Calculated properties

| formula | space group | case | theory | remark | atomic volume [Å^3/atom] | experiment |
|---|---|---|---|---|---|---|
| bcc indium | - | - | DFT-PBE | - | 28.0 | In (I4/mmm): volume 25.49 Å³/atom (diffraction) |
| cubic ordered GaSb₀.₇₅P₀.₂₅ | P-43m, No. 215 | - | PET-OMAD-S (machine-learned potential) | - | 26.2 | - |
| Si2GeC | P63mc | +4.5% biaxial strain in the (0001) plane | DFT-PBE | - | 16.8 | - |
| Tl2TeCl6 | Fm-3m | +1% uniaxial strain along [001] | DFT (LDA) | - | 25.8 | unstrained Tl2TeCl6 (Fm-3m): volume 28.68 Å³/atom (diffraction) |
| trigonal ordered AlTe₀.₂₅Se₀.₅S₀.₂₅ | P3m1, No. 156 | - | MACE-MPA-0+D3(BJ) (machine-learned potential) | - | 25.0 | - |
| LiBiO3 | P21/c | - | DFT-r2SCAN | - | 13.5 | - |
| zinc blende boron phosphide | F-43m, No. 216 | - | DFT-PBEsol | - | 11.5 | volume 11.77 Å³/atom (diffraction) |
| IrCu2In | R3m | at 2.5 GPa | DFT (LDA) | - | 13.7 | - |
| rhombohedral PbHgSeTe | R3m, No. 160 | under 1.5 GPa | DFT (LDA) | - | 26.4 | - |
| Co2Ni3Si10 | I4/mmm | - | SevenNet-l3i5 (machine-learned potential) | - | 13.1 | - |
| LiCuCl2 | R-3m | at 9 GPa | DFT-PBE | - | 14.7 | - |
| trigonal SrMn₂As₂ | P-3m1, No. 164 | - | DFT-PBEsol | not the ground state | 19.7 | - |
| cubic Tl₃PBr₆ | Fm-3m, No. 225 | under 0.5 GPa | PET-OMat-S (machine-learned potential) | - | 35.2 | - |
| zinc blende mercury selenide | F-43m, No. 216 | under 2 GPa | PET-MAD-S 1.6 (machine-learned potential) | - | 28.7 | HgSe (F-43m) at ambient pressure: volume 28.07 Å³/atom (diffraction) |
| trigonal CaMg₂Sb₂ | P-3m1, No. 164 | +1.2% strain applied along the [1-100] axis | DFT-PBEsol | - | 27.9 | unstrained CaMg2Sb2 (P-3m1): volume 28.51 Å³/atom (diffraction) |
| wurtzite manganese mononitride | - | - | AM05 | - | 9.5 | - |
| monoclinic ordered Ta₀.₅Nb₁.₅CN | Cm, No. 8 | -2% strain applied along the [010] axis | PET-OMat-S (machine-learned potential) | - | 13.0 | - |
| rock salt yttrium nitride | Fm-3m, No. 225 | (001) plane strained biaxially by +1.6% | DFT-r2SCAN | - | 15.0 | unstrained YN (Fm-3m): volume 14.65 Å³/atom (diffraction) |
| MgCu2-type lanthanum dialuminide | - | under 6 GPa | DFT-PBEsol | - | 20.3 | - |
| GaAlSb2 | P-4m2 | - | DFT-PBE | - | 30.1 | - |
| tetragonal ordered InP₀.₂₅Sb₀.₇₅ | P-4m2, No. 115 | - | SevenNet-l3i5 (machine-learned potential) | - | 34.0 | - |
| hexagonal LaCuSi | P6₃/mmc, No. 194 | - | DFT-PBEsol | - | 20.7 | volume 21.41 Å³/atom (diffraction) |
| rhombohedral GeBi₂S₂Te₂ | R3m, No. 160 | - | rev-vdW-DF2 | - | 27.5 | - |
| monoclinic NiPS₃ (nickel phosphorus trisulfide) | C2/m, No. 12 | (001) plane strained biaxially by -0.5% | PBE+D3(BJ) | - | 17.5 | - |
| BaCdAsF | P4/nmm | - | DFT-PBEsol | - | 22.6 | - |
| CdHgSe2 | P-4m2 | +0.5% biaxial strain in the (001) plane | PET-OMAD-S (machine-learned potential) | - | 28.5 | - |
| rhombohedral ordered SnS₀.₅Se₀.₅ | R-3m, No. 166 | - | DFT (LDA) | - | 24.4 | - |
| monoclinic ordered Hf₀.₂₅Ti₀.₇₅O₂ | C2/m, No. 12 | -1.5% strain applied along the [001] axis | GFN1-xTB (tight binding) | - | 9.6 | - |
| trigonal InSc₂N₃ | P-3m1, No. 164 | - | DFT (LDA) | - | 11.4 | - |
| HfGeO4 | I41/a | at 10 GPa | DFT-PBEsol | - | 9.8 | HfGeO4 (I41/a) at ambient pressure: volume 10.34 Å³/atom (diffraction) |
| rhombohedral HfTaCSi | R3m, No. 160 | - | MACE-MPA-0 (machine-learned potential) | - | 14.7 | - |
| CuPt-ordered GaAlAs2 | R3m | -1.5% uniaxial strain along [0001] | DFT-PBE | - | 23.6 | - |